Simulation summary

Formula; Symmetry; System; Method; Remark; Result; measured
CoO6PSb; Fddd; -; r2SCAN+U+rVV10; -; "largest atomic moment 2.56 μB; magnetisation 0.00 T; lead of parallel spins over the best other order -3 meV per magnetic atom"; -
AuCo3; P3; -; r2SCAN; -; volume 12.7 Å³ per atom; -
NbTi2Zr; F-43m; -; r2SCAN; -; computed band gap 0.00 eV; -
Ca3RuCu2; P-1; -; r2SCAN; the magnetic order is undecided; "largest atomic moment 0.62 μB; magnetisation 0.06 T; size of the spin polarisation at Fermi level 5 %; lead of parallel spins over the best other order 2 meV per magnetic atom"; -
NiSi2V; P2_1; -; r2SCAN; -; net magnetic moment 0.00 μB per atom; -
LaLuTe3; Pnma; -; r2SCAN+rVV10; -; volume 33.1 Å³ per atom; -
Mn2N2Ra; I-4m2; -; r2SCAN; -; net magnetic moment 0.00 μB per atom; -
NO5ScY2Zr; P-6m2; -; r2SCAN; -; "density 4.91 g/cm³; energy above competing phases 32 meV/atom; cohesive energy 7.18 eV/atom"; -
AgAs2Mn5; I4/mmm; -; r2SCAN+rVV10; the magnetic order is undecided; "largest atomic moment 3.97 μB; magnetisation 0.28 T; size of the spin polarisation at Fermi level 4 %; lead of parallel spins over the best other order -136 meV per magnetic atom"; -
Mn3PdSi; P2_12_12_1; -; r2SCAN; -; "density 6.97 g/cm³; energy above competing phases 106 meV/atom; cohesive energy 4.01 eV/atom; states at Fermi level 0.42 per eV per atom"; -
Bi2Sb3P3; C2/c; -; r2SCAN+rVV10; -; formation energy 0.03 eV per atom; -
NNb; P-62m; -; r2SCAN; -; bulk modulus 300 GPa; NNb (hexagonal epsilon-NNb, P63/mmc): bulk modulus = 373.3 GPa (ceramic, 300 K, ultrasonic interferometry)
As2Ge; P-42_1m; spin-unpolarized; r2SCAN+rVV10; -; formation energy -0.04 eV per atom; -
CuF6Ti; P-1; -; r2SCAN+U; -; volume 12.7 Å³ per atom; -
GaMoSbSe5; P-1; -; r2SCAN+rVV10; -; formation energy -0.55 eV per atom; -
As2GeSr5; Pnma; -; r2SCAN; -; volume 34.0 Å³ per atom; -
Co2Pt; P-3m1; (10-12) face; r2SCAN; -; surface energy 1.83 J/m²; -
Ge5Nb; P2; -; r2SCAN; -; net magnetic moment 0.00 μB per atom; -
Mn2SeS; P-6m2; -; r2SCAN; -; formation energy -1.00 eV per atom; -
In3N4Y; P3m1; -; r2SCAN; -; "largest atomic moment 0.20 μB; magnetisation 0.00 T; size of the spin polarisation at Fermi level 62 %; lead of parallel spins over the best other order 8 meV per magnetic atom"; -
FO8PV4; P4/n; -; r2SCAN+U; -; "shear modulus 58 GPa; Young's modulus 149 GPa"; -
LiLuO6ScTa; Pm; -; G0W0@r2SCAN, before the exciton; -; computed band gap by G0W0, before the exciton 6.34 eV; -
Au2InSi3Sn2; P-3m1; -; r2SCAN; -; formation energy -0.05 eV per atom; -
Cr4Si3; R-3; -; r2SCAN; -; formation energy -0.06 eV per atom; -